DFT results

GdSi (Pnma, No. 62) by B3LYP (remark: in its own antiferromagnetic order) => net magnetic moment μ 0.00 μB per atom [experiment: saturation moment per atom = 3.65 μB (single crystal, in a saturating field, 4.2 K, pulsed-field magnetization up to 40 T)]
CePt2 (Fd-3m) by r²SCAN+D4 => net magnetic moment μ 0.33 μB per atom